Volume, by material and method

### DyMnGe (Pnma)
| source | value | notes |
|---|---|---|
| DFT-PBE | 19.29 Å³/atom | calculated |
| DFT-r2SCAN | 19.74 Å³/atom | calculated |
| measured | 19.43 Å³/atom | diffraction |

### C10H9BrO2 (P-1)
| source | value | notes |
|---|---|---|
| r²SCAN+rVV10 | 9.93 Å³/atom | calculated |
| measured | 10.47 Å³/atom | 100 K, diffraction |
| measured | 10.82 Å³/atom | 150 K, diffraction |

### triclinic Sn2P2O7
| source | value | notes |
|---|---|---|
| DFT-r2SCAN | 15.71 Å³/atom | calculated |
| measured | 15.01 Å³/atom | 93 K, diffraction |

### C4H9FeN2O2S (C2/m)
| source | value | notes |
|---|---|---|
| r²SCAN+rVV10 | 9.91 Å³/atom | calculated |
| measured | 10.60 Å³/atom | 173 K, diffraction |